Computed values

compound	symmetry	case	functional	remark	result	expt.
Ti7C3N4	No. 160	-1.5% biaxial strain parallel to (11-20)	DFT (PBEsol)	-	average volume per atom 9 Å³/atom	-
PbSi2Ge3	No. 8	-	DFT (PBE)	-	computed E_g 0.0 eV	-
WMoSe2Te2	P-6m2	-0.75% biaxial strain in the (0001) plane	rSCAN	-	directional harmonic mean hole mass ⟨1/m_h*⟩⁻¹ 0.642 mₑ	-
CuAlSi2O6	No. 15	-	DFT (PBE)	-	effective mass of electrons 0.63 mₑ	-
Hg4MnB2O6	Pnnm	-	PBE+U	-	average volume per atom 16 Å³/atom	-
Y3AlO6 (yttrium aluminum oxide)	No. 8	ε_biax = +2.4% in the (001) plane, all other strains zero	HSE06@PBE	-	computed E_g 5.3 eV	-
Au4AsF	No. 215	-	PET-MAD-S 1.6 (machine-learned potential)	-	enthalpy of formation 0.0 eV/atom	-
Ni3PdGeSi3	No. 6	-	PET-OMat-S (machine-learned potential)	without LO-TO splitting	ω_max(Γ) 395 cm^-1	-
InGaSSe	-	sheet, -1% biaxial strain in its plane	MS2	-	effective mass of electrons 0.22 mₑ	-
HfSn2Se6 (hafnium tin selenide)	-	two-dimensional structure, under an in-plane biaxial strain of +0.75%	DFT (PBEsol)	-	electron affinity 5.6 eV	-
SrPbZr2O6 (strontium lead zirconium oxide)	No. 121	-	MACE-MPA-0 (machine-learned potential)	-	minimum optical phonon frequency ω_min at the Γ point (imaginary modes negative) -91.69 cm^-1	-
WCu5	P6322	+3.6% shear strain between [1-100] and [11-20]	DFT (PBEsol)	-	mean nearest-neighbour distance 2.519 Å; minimum first-shell distance around Cu 2.506 Å; d_max from Cu to its first coordination shell 2.645 Å	-
BaGa2H2	P-3m1	+3% uniaxial strain along [0001]	r2SCAN meta-GGA	-	minimum optical phonon frequency ω_min at the Γ point (imaginary modes negative) 91.84 cm^-1	-
cubic LaTiO3	-	-	DFT (PBEsol)	-	average volume per atom 12 Å³/atom	volume = 12.05 Å³/atom (diffraction)
InSbSe2Te	No. 160	cell parameters taken from BiSbSe2Te	PBE+D3(BJ)	-	elastic constant C33 19.11 GPa; elastic constant C44 4.55 GPa; Poisson's ratio ν_H in the Hill approximation 0.332	-
MoAg	Cmmm	-	DFT-LDA	-	enthalpy of formation 0.4 eV/atom	-